crystal	symmetry	system	experimental value	method	remark	result
monoclinic In3HgZn2P3S3	Cm	-	-	Hartree-Fock	doubtful: it includes the strain energy of another functional's geometry	mixing energy relative to HgInPS and ZnInPS in the R3m structure -3.179 meV/atom
(11-20) rhombohedral GaCr2N surface	R3m	4.2-Å-thick slab	-	DFT-PBEsol	-	electron work function 4.28 eV
cubic MgBaGe	P2_13	-	-	hybrid DFT (HSE06)	-	E_form -0.52 eV per atom
tetragonal Pd3ScCa2As4	P-4m2	neutral Pd vacancy (V_{Pd}) (8-fold site), supercell of 40 atoms	-	DFT (r2SCAN)	-	average outward relaxation of the first-neighbor shell around the defect -0.018 Å; largest displacement of a host atom 0.059 Å
hexagonal Sn6Ta6La	P6/mmm	-	-	DFT (r2SCAN)	-	DOS near E_F (about ±0.4 eV) 0.336 states/eV per atom
cubic Co2Yb	Fd-3m	neutral Yb vacancy (V_{Yb}), 24-site supercell, μ_Co at the Co-rich limit	-	MACE-MPA-0 (machine-learned potential)	-	E_form 1.15 eV
(100) tetragonal NiRhLaP2 surface	P4/nmm	8.1-Å-thick slab	-	hybrid DFT (HSE06)	doubtful: it includes the strain energy of another functional's geometry	specific surface energy 1.10 J m⁻²
Sc3GaAl2N6	Pm	neutral Sc-on-Al antisite (site 2 of 2), 24-atom cell	-	hybrid DFT (HSE06)	-	calculated max. energy gap near E_F 1.888 eV; calculated E_gap (HOMO-LUMO) 1.888 eV
(0001) hexagonal In3Mg4 surface	P6_3/m	7.9-Å-thick slab	-	HISS	-	electron work function 3.86 eV
Si2Te	-	two-dimensional structure	-	DFT (r2SCAN)	-	cell parameter a 3.833 Å; cell length b 3.993 Å; vertical distance between the top and bottom atoms 7.236 Å
tetragonal Zn2Pt4MgGe	P4/mmm	-	-	PET-OMat-S (machine-learned potential)	-	E_form -0.56 eV per atom
α-tantalum	-	-	-	DFT-PBEsol	-	DOS near E_F (about ±0.2 eV) 1.330 states/eV per atom; average Fermi velocity 6.051 10⁵ m/s
(110) cubic PdRuAs surface	F-43m	6.1-Å-thick slab	-	DFT (r2SCAN)	-	average nearest-neighbor distance ⟨d_NN⟩ 2.442 Å; film thickness (nucleus to nucleus) 4.144 Å; shortest nearest-neighbor distance 2.401 Å
CdI2-type hafnium disulfide	-	Cu at the Hf position (Cu_{Hf}), 1/9 substitution	undoped HfS2 (1T octahedral layered, P-3m1): band gap = 1.96 eV	rVV10	doubtful	calculated max. energy gap near E_F 0.850 eV
monoclinic ordered Zr0.6Ti0.4S2	C2/m	two-dimensional structure, 1L nanosheet	-	MS1	-	ionisation energy 6.52 eV
germanium nitride	-	(0001)-oriented slab, approx. thickness 8 Å, P instead of the outermost N	-	HSEsol	-	EA 4.51 eV